Simulation summary

monoclinic HfZr₄C₂N₃ (space group Cm), neutral native Zr interstitial (Zrᵢ), 30-atom supercell, elemental reference states by LDA (remark: doubtful: it includes the strain energy of another functional's geometry) -> formation energy 9.03 eV
(110)-oriented zinc-blende MgSe surface, 10.5 Å thick layer by PBEsol -> surface energy 0.51 J/m²
monoclinic BiSbSeTe₂ (space group C2/m), freestanding sheet, 1L nanosheet by PBE+D3 -> calculated band gap 0.76 eV
orthorhombic GeSiO₄ (space group Pmn2₁), neutral vacant Ge site (VGe), 48-atom supercell, elemental reference states by MACE-MPA-0 (machine-learned potential) -> formation energy 9.95 eV
(110)-oriented Pd surface, 6.8 Å thick layer by LDA -> density of states within about 0.2 eV of the Fermi level 2.272 states/eV per atom
Pd3PtSe4S4 (space group P-1) by PBEsol -> calculated band gap 0.00 eV
(112̄0)-oriented wurtzite CdTe surface (space group P6₃mc), 9.2 Å thick layer by PBEsol+D3 -> electron affinity 3.47 eV [experiment: CdTe (zinc blende, F-43m): electron affinity 4.28 eV (300 K)]
orthorhombic MgCdHgTe₃ (space group Imm2) by r²SCAN -> volume 34.8 Å³ per atom
orthorhombic Ti₃WCN (space group Imm2), neutral H in an interstitial position (Hᵢ), 30-site supercell by r2SCAN+SOC -> density of states within about 0.4 eV of the Fermi level 0.477 states/eV per atom
tetragonal LaPtGe (space group I4₁md) by PBE -> calculated band gap 0.00 eV [experiment: band gap 0 eV (a metal, no gap)]
(112̄0)-oriented rhombohedral HfSiC₂ surface (space group R3m), 8.3 Å thick layer by HSE06@PBE -> electron affinity 2.74 eV
(112̄0)-oriented trigonal PdNi₂ surface (space group P3̄m1), 6.6 Å thick layer by revPBE -> net magnetic moment 0.58 μB per atom
Ti2AlC MAX phase (space group P63/mmc), Ta substituting for Ti, 1 in 16 by LAK -> density of states within about 0.4 eV of the Fermi level 0.333 states/eV per atom
Ga4AlP2As3 (space group R3m) by PBE -> calculated band gap 1.20 eV
monoclinic Au₅Ag (space group C2/m) by PBEsol -> lattice constant a 9.545 Å, lattice constant b 2.892 Å, lattice constant c 8.140 Å, density 17.86 g/cm³, mean distance to the nearest neighbour 2.870 Å, β of the conventional cell 115.3 °
rhombohedral Lu₂Pt₂BiSb (space group R3m) by PBEsol -> formation energy -1.12 eV per atom
tetragonal LaScNb₂O₈ (space group I4̄), neutral Cu in an interstitial position (Cuᵢ), 24-site supercell by PBE -> net spin moment of the cell 1 μB
monoclinic GaAlO3 (space group C2/m) by HSE06@PBE -> calculated smallest direct gap 5.360 eV [experiment: GaAlO3 (alloy, R-3c): band gap 6.45 eV (film, XPS energy-loss onset)]
(110)-oriented zircon-type HfSiO₄ surface, 4.6 Å thick layer by LDA -> surface energy 1.63 J/m²
monoclinic MoSeTe (space group C2/m), freestanding sheet, 2-layer by PBE+D3(BJ) -> electron affinity 3.92 eV
monoclinic YSc₂AlN₄ (space group P2/m), Zr on the Y site (ZrY), 1 out of 4 by PBE (remark: doubtful: it includes the strain energy of another functional's geometry) -> substitution energy -0.94 eV
orthorhombic HfTiSi₄ (space group Amm2) by PBE -> density of states within about 0.2 eV of the Fermi level 0.223 states/eV per atom
hexagonal ScTaN₂ (space group P6₃/mmc), C on the N site (CN), 1 out of 16 by r²SCAN -> density of states within about 0.4 eV of the Fermi level 0.140 states/eV per atom
PbCdTe2 (space group R-3m), neutral Cd-on-Pb antisite, 28-atom cell by PBEsol -> mean outward shift of the defect site's first shell of neighbours -0.121 Å, largest shift of a host atom 0.125 Å